First-principles data

Within r2SCAN, TcRh2 in P63/mmc is found to have a ΔEf of -0.1 eV/atom.
GaGe3As in #166 was studied in HSE06, where its calculated energy band gap equals 0.8 eV.
Pb2HgO3 (lead mercury oxide) in #15 was studied in r2SCAN+rVV10, where its decomposition energy (negative if stable) equals 11 meV per atom.
In the lab, Fe3N (P6322) shows a density of 7.36 g/cm³. Fe3N (iron nitride) in #20 was studied in r2SCAN, where its mass density equals 7.20 g/cc, its decomposition energy (negative if stable) equals 72 meV per atom, its cohesive energy (E_coh) equals 4.71 eV/atom and its N(EF) equals 0.44 per eV per atom.
In experiments on CaNi2As2 (I4/mmm), the plasma energy is 4.34 eV (single crystal, in the basal plane, 300 K, ab-plane reflectance). CaNi2As2 (calcium nickel arsenide) in #139 (wavelength: 520, thickness: 10) was studied in r2SCAN, from the optical spectrum, where its Drude plasma frequency equals 4.84 eV.
PbZn(BO3)Br in #143 was studied in r2SCAN, where its calculated energy band gap equals 4.3 eV.
Within a calculation of effective masses (r2SCAN on HSE06's structure, without spin-orbit coupling), Ca2Si in Fm-3m is found to have an effective hole mass mh* along the direction of smallest mass of 2.21 m_e, a maximum eigenvalue of the hole effective-mass tensor of 2.21 m_e, an energy separation between the highest and second-highest valence bands at the VBM k-point of 0.89 eV, a closest approach in energy of the next band to the lowest conduction band in the vicinity of the CBM of 1.33 eV, a minimum splitting between the top two valence bands near the VBM of 0.00 eV and a magnitude of the exchange splitting of the conduction band edge of 0.00 eV.
LiTh2N3 (lithium thorium nitride) in #71 was studied in r2SCAN+rVV10, where its volume equals 14 Å3/atom.
Tl2Sn2Te3 (thallium tin telluride) in #166 was studied in vdW-DF-cx, where its mass density equals 7.51 g/cc and its decomposition energy (negative if stable) equals 27 meV per atom.
ScNi2Si2 (scandium nickel silicide) in #139 was studied in PBE, where its current spin polarisation (positive for majority spin) equals 0.0 %.
PbWO3(TeO3) in #8 was studied in r2SCAN, where its volume equals 15 Å3/atom.
ZrO(SO4) in #15 was studied in a symmetry test for piezoelectricity, where its magnitude of the longitudinal piezoelectric coefficient d33 along c equals 0.0 pC/N, its highest piezoelectric coupling k² for thickness-longitudinal vibration equals 0.0 %, its largest d33 over all crystal orientations equals 0.0 pC/N, its e33,max equals 0.00 C/m², its largest thin-film transverse piezoelectric coefficient e31,f equals 0.00 C/m² and its largest g33 over all crystal orientations equals 0 mV m/N.
Ti2WS8 (titanium tungsten sulfide) in #11 was studied in r2SCAN+rVV10, where its mass density equals 4.30 g/cc, its decomposition energy (negative if stable) equals 25 meV per atom and its cohesive energy (E_coh) equals 4.96 eV/atom.
Within r2SCAN+rVV10, Ga2S3 (gallium sulfide) in #166 is found to have a m*_DOS,e of 0.60 m_e, a minimum directional electron effective mass of 0.24 m_e, a heaviest principal electron mass of 0.32 m_e, a splitting between the lowest and next conduction bands at the conduction band minimum of 2.98 eV, a density of states effective mass of holes mdh of 4.94 m_e and an effective hole mass mh* along the direction of smallest mass of 0.36 m_e.
Within derived from a calculation of masses (PBEsol's bands fitted to HSE06's, without spin-orbit coupling), Ca3AsBr3 in #221 is found to have a limited electron density-of-states effective mass (HSE06) of 1.14 m_e.
K2ZrS3 in Cmc21 (gap: G0W0) was studied in the Bethe-Salpeter equation (on r2SCAN's bands, from G0W0's gap), where its calculated first bright exciton energy (based on the G0W0 gap) equals 2.81 eV.
Ti2SiH in #140 was studied in phonons alone in r2SCAN, at 300 K, where its electron λ_mfp (300 K, r2SCAN) equals 5.1 nm.
Within r2SCAN+rVV10, La3H8 (lanthanum hydride) in #71 is found to have a mass density of 5.41 g/cc, a decomposition energy (negative if stable) of -2 meV per atom, a cohesive energy (E_coh) of 3.58 eV/atom and a N(EF) of 0.13 per eV per atom.
Within r2SCAN, CaDyAlO4 (calcium dysprosium aluminum oxide) in #107 is found to have a ΔEf of -3.5 eV/atom.
In the lab, B2S3 (phase not stated) shows a band gap of 3.7 eV. monoclinic B2S3 in #14 was studied in HSE06, where its calculated energy band gap equals 3.1 eV.
Within PBEsol, the Sc-Bi compound ScBi in #194 is found to have a calculated energy band gap of 0.0 eV.
Within r2SCAN+rVV10, Rb2CaS2 (rubidium calcium sulfide) in #72 is found to have a ΔEf of -1.6 eV/atom.
Within r2SCAN, Mo2P3 (molybdenum phosphide) in #36 is found to have a volume of 15 Å3/atom.
Nd2Ni3As4 (neodymium nickel arsenide) in #21 was studied in r2SCAN (remark: 4f moments left out), where its magnetic moment per atom equals 0.0 μB/atom.